Calculated properties

tetragonal OsTcO6 (P4/mmm); LAK; density of states within about 0.2 eV of the Fermi level 0.280 states/eV per atom
SbS2 (C2/c); DFT-PBEsol; mean distance from the S site to its first shell of neighbours 2.557 Å
cubic Pb2TiSnO6 (Fm-3m), ε_[110] = +2%, uniaxial; HSEsol (remark: doubtful: the step to a band edge, which was taken from another method's bands, may not hold here); calculated band gap 4.0 eV
trigonal SiSn (P3m1), (11-20) in-plane biaxial strain of -2%; DFT-PBEsol; strain normal to the (11-20) plane 1.814 %
HfZr3Se8 (P-4m2), at 2 GPa; DFT-r2SCAN; calculated band gap 0.7 eV
Rb2Te (P63/mmc), at 4.5 GPa; PET-MAD-S 1.6 (machine-learned potential); volume 35 Å³/atom
cubic Ba2CaMoO6 (Fm-3m), (001) in-plane biaxial strain of +1.5%; DFT-PBE; mean electron effective mass 0.91 m_e
rock-salt RbCl; PBE+D4; volume 37 Å³/atom; vs experiment: volume 35.60 Å³/atom (diffraction)
monoclinic Hg2Zn2S3Se (Pm), using the Cd2Zn2S3Se cell parameters; DFT-HSE06; calculated smallest direct gap 1.056 eV
orthorhombic Sb3O7F (Cmmm), (010)-plane biaxial strain: +2%, cell clamped out of plane; PET-OMat-S (machine-learned potential); energy relative to the unstrained cell 13.44 meV/atom; mean in-plane stress, positive in tension 8.174 GPa
trigonal Ti8Al2C3N3 (P3m1); PET-OMat-S (machine-learned potential); elastic constant C44 127.8 GPa
trigonal ScInCS (P3m1); DFT (LDA); calculated smallest direct gap 1.222 eV